Computed values

Crystal & Space group & Case & Functional & Result & measured \\
\hline
inverse perovskite PbCa$_{3}$O & - & under 3 GPa & PBEsol & V/N 21.2 Å³ per atom & PbCa3O (Pm-3m) at ambient pressure: volume = 22.77 Å³/atom (diffraction) \\
Sn$_{2}$PtGd & P4/mmm, No. 123 & - & PBEsol & E$_{form}$ -0.67 eV atom⁻¹ & - \\
iron palladium (FePd) & P$\bar{6}$m2, No. 187 & - & PBE & a 2.725 Å; unit cell dimension c 4.336 Å; ρ 9.661 g/cm^3; mean nearest-neighbor separation 2.679 Å & - \\
TiEu$_{2}$O$_{4}$ & I4/mmm, No. 139 & - & LDA & magnetic moment per atom 1.97 Bohr magnetons per atom & - \\